Calculated properties

- tetragonal O6 Sn1 Sr2 Ti1 in P4/mmm: DFT-PBE volume per atom 13 Å3/atom
- monoclinic Ge1 Hf1 N4 Si1 in Cm: PET-OMat-S+D3(BJ) (machine-learned potential) volume per atom 11 Å3/atom
- monoclinic Na5 S2 Se2 Y1 in P2_1: PET-OMat-S (machine-learned potential) volume per atom 26 Å3/atom
- MnCoNi6 in R-3m, at 16 GPa: PET-OMat-S (machine-learned potential) volume per atom 10 Å3/atom
- 2H-LiNbS2, under uniaxial strain of -3.6% in the [11-20] direction: DFT-PBE volume per atom 16 Å3/atom; vs observed: unstrained LiNbS2 (P63/mmc): volume 15.49 Å³/atom (diffraction)
- rhombohedral Cr6 P1 Sb5 in R32: DFT-PBEsol volume per atom 18 Å3/atom
- orthorhombic Cr1 Nb1 O4 in Cmmm, antiferromagnetic order between adjacent (110) planes: DFT-PBE volume per atom 11 Å3/atom
- tetragonal Be1 S5 Zn4 in I-4m2: DFT-PBE volume per atom 19 Å3/atom
- orthorhombic Cr1 Mn1 O4 in Cmmm, under uniaxial strain of +1.6% in the [001] direction: DFT-PBE volume per atom 10 Å3/atom; vs observed: unstrained Cr1 Mn1 O4 (Cmcm): volume 12.84 Å³/atom (298 K, diffraction)
- body-centered cubic Ti, P = 6 GPa: DFT-PBE volume per atom 16 Å3/atom; vs observed: Ti (Im-3m) at ambient pressure: volume 17.68 Å³/atom (298 K, diffraction)
- BaSrZr2Te6 in P-6m2: optB88-vdW volume per atom 35 Å3/atom
- K2FeSe2O6 in R-3m: PBE+U volume per atom 16 Å3/atom
- monoclinic Cd2 Mg1 O4 Zn1 in Pm, under uniaxial strain of +1% in the [001] direction: MACE-MPA-0 (machine-learned potential) volume per atom 14 Å3/atom
- tetragonal Al2 Cu1 Mn1 in P4/mmm: PET-OMat-S (machine-learned potential) volume per atom 13 Å3/atom
- triclinic F12 Ni1 Sb2 in P-1: rev-vdW-DF2 volume per atom 13 Å3/atom
- Cd3SeTe2 in Imm2, -1.5% biaxial strain in the (010) plane: bond-order (force field) volume per atom 31 Å3/atom
- AgCuZn2 in P4/mmm: DFT-PBE volume per atom 15 Å3/atom
- tetragonal Hf1 O8 Ti2 Zr1 in P422, under uniaxial strain of -1.5% in the [110] direction: DFT-PBEsol volume per atom 10 Å3/atom
- NaLiS2 in P63/mmc, -3% biaxial strain in the (0001) plane: DFT-PBEsol volume per atom 18 Å3/atom
- hexagonal Fe7 Sn4 in P-6m2: DFT-PBE volume per atom 16 Å3/atom
- monoclinic Cd1 O8 W2 Zn1 in P2: DFT-PBE volume per atom 12 Å3/atom
- cubic Ge4 Si3 Sn1 in P-43m, (001) in-plane biaxial strain of +1%: MACE-MPA-0 (machine-learned potential) volume per atom 23 Å3/atom
- M-YTaO4 in C2/c: PET-OMat-S (machine-learned potential) volume per atom 13 Å3/atom; vs observed: YTaO4 (P2/c): volume 12.21 Å³/atom (diffraction)
- rhombohedral Ag1 S3 Ta1 in R3c: DFT-PBE volume per atom 21 Å3/atom; vs observed: Ag1 S3 Ta1 (Cmc21): volume 18.39 Å³/atom (diffraction)